Calculated properties

With HSE, we obtain for Sr₃Ba₂Ge₂N₆ (C2/c, monoclinic) a formation energy of -0.63 eV per atom.

With PBEsol, with HSE06's band energies, we obtain for zinc-blende SnSi (carriers: both) a hole mobility from full matrix elements, along the best axis of 1700 cm²/(V s), a weighted hole mobility, the mobility times the density-of-states mass to the power 3/2 of 510 cm²/(V s), a momentum relaxation time of holes of 290 fs, a size of the Seebeck coefficient with 10¹⁸ holes per cm³, by that model of 330 μV/K, an acoustic phonons' share of the holes' resistance, to the nearest 5% of 50 % and a holes' density-of-states mass on HSE06's bands of 0.45 mₑ.

With r²SCAN, we obtain for Al₂BeC₂ (P4̄m2, tetragonal) a volume of 10.2 Å³ per atom.

Calculations on LiCa3La3Mg6Au8Te6 (P4/nmm) with GGA-PBEsol yield a net magnetic moment of 0.00 μB per atom.

With r²SCAN, we obtain for thallium(I) orthovanadate (P6₃, hexagonal) a shear modulus of 8 GPa and a Young's modulus of 18 GPa.

Calculations on Ru₅TcB₁₂ (P6̄2m, hexagonal) (spin-orbit: if heavy) with linear response in r2SCAN yield an electron-phonon coupling λ in r2SCAN, with any correction for spin-orbit coupling of 0.30.

Calculations on SnSrSb₂ (I4̄2d, tetragonal) with r2SCAN+rVV10 yield a formation energy of -0.46 eV per atom.

With r2SCAN, from the optical spectrum, we obtain for Mo₈O₁₅N (P1, triclinic) (wavelength: 555, thickness: 200) a plasma energy of the free electrons of 1.99 eV.

Calculations on ZnTi₃N (Pm3̄m, cubic) with r²SCAN yield a shear modulus of 100 GPa and a Young's modulus of 251 GPa.

Calculations on Sc4MgRu5 (P4/mmm) with r2SCAN, with independent particles yield a film's extinction coefficient k at 365 nm of 2.16 and a film's refractive index n at 365 nm of 3.19.

Calculations on the (101̄2) Mo₃W₂Mg₃N₁₀ surface (P6₃/mmc, hexagonal) with r²SCAN yield a surface energy of 3.00 J/m².

Calculations on the (101̄) Sb₂O₉S₂ surface (C2, monoclinic) with GGA-PBEsol (remark: perhaps lowered by a distortion) yield a surface energy of 0.19 J/m².

With GGA-PBEsol, we obtain for Be₆Si₅O₁₂ (I4̄3m, cubic) a shear modulus of 93 GPa and a Young's modulus of 236 GPa.

Calculations on marcasite-type RuTe2 (Pnnm) (temperature: 300) with r²SCAN yield a lattice thermal conductivity along c at 300 K by the Boltzmann equation in r2SCAN of 26.45 W/(m K).

With GGA-PBEsol, we obtain for Fe₂ThSi₂ (I4/mmm, tetragonal) a volume of 15.2 Å³ per atom.

Calculations on GaAlN2 (Pna21) with r²SCAN yield a lattice thermal conductivity along a at 300 K by the Boltzmann equation in r2SCAN of 107.32 W/(m K), a lattice thermal conductivity along b at 300 K by the Boltzmann equation in r2SCAN of 105.80 W/(m K), a lattice thermal conductivity along c at 300 K by the Boltzmann equation in r2SCAN of 109.90 W/(m K), a free path beyond which half of the heat is carried at 300 K by the Boltzmann equation in r2SCAN of 831.4 nm, a mean lattice thermal conductivity with one isotope of each element at 300 K by the Boltzmann equation in r2SCAN of 112.07 W/(m K) and a share of the heat-carrying phonons' scattering that is by four-phonon collisions at 300 K by the Boltzmann equation in r2SCAN of 2.0 %.

With DFT-LDA, we obtain for CaPt2Be2 (I4/mmm) a volume of 14.7 Å³ per atom.

Calculations on Re₂Mg₅H₁₂ (R3̄m, rhombohedral) with r²SCAN yield a calculated band gap of 2.30 eV.

Calculations on ottemannite tin sesquisulfide with r2SCAN+rVV10 yield a density of 4.67 g/cm³, an energy above competing phases of -1 meV/atom and a cohesive energy of 3.76 eV/atom. As measured, Sn2S3 (Pnma) has a density of 4.806 g/cm³ (ottemannite, calculated from X-ray cell).

With phonons alone in r2SCAN, at 300 K, we obtain for ScTi3N4 (Pm-3m) (spin-orbit: if heavy) a phonon-limited resistivity at 300 K in r2SCAN, with any correction for spin-orbit coupling of 18.77 μΩ cm and a mean free path of electrons at 300 K in r2SCAN, with any correction for spin-orbit coupling of 4.2 nm.

Calculations on alpha-platinum dioxide (P6₃mc, hexagonal) with HSE06+D3 yield a volume of 11.4 Å³ per atom.

With r²SCAN, we obtain for the (111) indium monoxide surface (Pbca, orthorhombic) a surface energy of 0.95 J/m².

Calculations on germanium dioxide (P2/m, monoclinic) (temperature: 300) with Boltzmann equation in PET-MAD, on a structure that the potential relaxed and DFT didn't yield a share of the lattice thermal conductivity that is tunnelling between modes at 300 K by the Boltzmann equation in a learned potential of 2.46 %, a share of the heat-carrying phonons' scattering that is by four-phonon collisions at 300 K by the Boltzmann equation in a learned potential of 2.7 %, a free path beyond which half of the heat is carried at 300 K by the Boltzmann equation in a learned potential of 79.7 nm, a lattice thermal conductivity along a at 300 K by the Boltzmann equation in a learned potential of 17.37 W/(m K), a lattice thermal conductivity along b at 300 K by the Boltzmann equation in a learned potential of 44.32 W/(m K) and a lattice thermal conductivity along c at 300 K by the Boltzmann equation in a learned potential of 21.43 W/(m K). In experiments on GeO2 (P42/mnm), the thermal conductivity is 52.9 W/(m K) (film, 1100 nm, along c, 300 K, time-domain thermoreflectance).

Calculations on Al₄Rh₂SrSi₂ (P4/mmm, tetragonal) with r²SCAN yield a density of 5.02 g/cm³, an energy above competing phases of 43 meV/atom, a cohesive energy of 4.73 eV/atom and a states at Fermi level of 0.10 per eV per atom.

Calculations on Bi12SiO20 (I23) with r2SCANh yield a volume of 15.7 Å³ per atom. Experimentally, it has a volume of 15.63 Å³/atom (diffraction).

Calculations on MnLa₂BaS₅ (I4/mcm, tetragonal) (wavelength: 193) with HSE yield a refractive index at 193 nm on HSE06's bands of 2.33 and a birefringence at 193 nm on HSE06's bands of 0.328.

With r2SCAN+U, harmonic, we obtain for LiCuO2 (P21/c) a mean phonon frequency by r2SCAN+U of 371 cm⁻¹, a zero-point energy by r2SCAN+U of 69.0 meV per atom, a top of the phonon spectrum by r2SCAN+U of 701 cm⁻¹ and a harmonic heat capacity per volume at 298 K by r2SCAN+U of 3.50 MJ/(m³·K).

With r²SCAN, we obtain for RuMo₂ (I4/mmm, tetragonal) (remark: the magnetic order is undecided) a largest atomic moment of 0.28 μB, a magnetisation of 0.00 T, a size of the spin polarisation at Fermi level of 0.00 % and a lead of parallel spins over the best other order of -3 meV per magnetic atom.

With r2SCAN+rVV10, we obtain for ScZr7N8 (P-6m2) a shear modulus of 156 GPa and a Young's modulus of 389 GPa.

Calculations on Na₆XeO₈ (P1̄, triclinic) with r²SCAN yield a net magnetic moment of 0.00 μB per atom.

Calculations on Sn₆ZnCo₉FeMnZr₆ (P1, triclinic) with r²SCAN yield a formation energy of -0.26 eV per atom.

With r²SCAN, we obtain for AlSc₃O (Pm3̄m, cubic) a calculated band gap of 0.00 eV.